Within hybrid DFT (HSE06), Mo3Ta (#71) (+3% [010]/[001] shear strain) is found to have a calculated bandgap energy of 0.00 eV. Within hybrid DFT (HSE06), Na2H2ClF3 (#6) is found to have a calculated bandgap energy of 6.44 eV. Cd6S2Se3Te (#156) was studied in hybrid DFT (HSE06), where its calculated bandgap energy equals 0.84 eV. ZnSr2Se2F2 (#115) (keeping the Sr2ZnTe2F2 lattice) was studied in hybrid DFT (HSE06), where its calculated bandgap energy equals 2.37 eV. SrMgPO4F (C2/c) was studied in PBEsol0, where its calculated bandgap energy equals 8.17 eV. TaMn4Ru (F-43m) (+1% biaxial strain in the (111) plane) was studied in hybrid DFT (HSE06), where its calculated bandgap energy equals 0.00 eV. When MgTa2O6 (P42/mnm) is measured, the optical gap is 4.28 eV (at an unstated temperature, from the absorption edge in transmission, on a single crystal). Within DFT-PBEsol, MgTa2O6 (magnesium tantalate) (#12) is found to have a calculated bandgap energy of 4.45 eV. Within DFT-PBEsol, Mn3CoMgO8 (#186) (remark: not the ground state) is found to have a calculated bandgap energy of 0.27 eV. Within hybrid DFT (HSE06), AuLi4NI2 (#71) is found to have a calculated bandgap energy of 2.08 eV. Within GW (G0W0@HSE06), In2AgAsS2 (#119) (P = 1 GPa) is found to have a calculated bandgap energy of 0.97 eV. Within DD-RSH-CAM, scheelite-type strontium molybdate ((100)-plane biaxial strain: +3%) is found to have a calculated bandgap energy of 7.09 eV. Within evGW0@PBEsol, RbPdO6Br (P312) (on the lattice of CsPdO6Br) is found to have a calculated bandgap energy of 3.44 eV. C2BiO3 (#12) was studied in MN12-SX, where its calculated bandgap energy equals 3.72 eV. Within HISS, VTa5 (#10) is found to have a calculated bandgap energy of 0.00 eV. HP1-silicon disulfide ([010] axis strained uniaxially by +1.6%) was studied in HSE06+D3, where its calculated bandgap energy equals 4.35 eV. Within hybrid DFT (HSE06), ZrAuInCl6 (#156) is found to have a calculated bandgap energy of 2.97 eV. Ni4CoFe (#25) was studied in rev-vdW-DF2, where its calculated bandgap energy equals 0.00 eV. Within r2SCAN-L, VPt (P4/mmm) (+2% uniaxial strain along [001]) is found to have a calculated bandgap energy of 0.00 eV. In2CuPdAu2 (#115) was studied in hybrid DFT (HSE06), where its calculated bandgap energy equals 0.00 eV. Within DFT (LDA), Ga2ZnSiN4 (#25) is found to have a calculated bandgap energy of 1.15 eV. Within DFT (r2SCAN), Mn5Sc (#216) (remark: not the ground state; doubtful) is found to have a calculated bandgap energy of 0.00 eV. Al2YSc2N5 (#160) (under biaxial strain of +3% in the (0001) plane, other dimensions fixed) was studied in HISS, where its calculated bandgap energy equals 1.83 eV. NiPtMoTa (#47) was studied in HSEsol, where its calculated bandgap energy equals 0.00 eV. NbTiCSi (#25) was studied in hybrid DFT (HSE06), where its calculated bandgap energy equals 0.00 eV. Within hybrid DFT (HSE06), AlIn3As2Sb2 (#156) ([0001] axis strained uniaxially by +2%) is found to have a calculated bandgap energy of 0.00 eV. Within DFT-PBEsol, Cu3Ta (#194) is found to have a calculated bandgap energy of 0.00 eV. Sn3GeS2Se6 (#156) ([1-100] axis strained uniaxially by +1.2%) was studied in HSE06+D3(BJ), where its calculated bandgap energy equals 0.66 eV. MgCd5Se2Te4 (P3m1) was studied in DFT-PBEsol, where its calculated bandgap energy equals 0.43 eV. HP-SnPdLa was studied in WC, where its calculated bandgap energy equals 0.00 eV. As measured, unstrained CdSiP2 (I-42d) has a band gap of 2.2 eV. Within DFT (r2SCAN), CdSiP2 (cadmium silicon phosphide) (#122) (+3.6% strain along [110], no Poisson relaxation) is found to have a calculated bandgap energy of 1.51 eV. Within hybrid DFT (HSE06), PtBa3O4 (#139) is found to have a calculated bandgap energy of 3.05 eV. Al3AsSb2 (#44) was studied in hybrid DFT (HSE06), where its calculated bandgap energy equals 1.68 eV.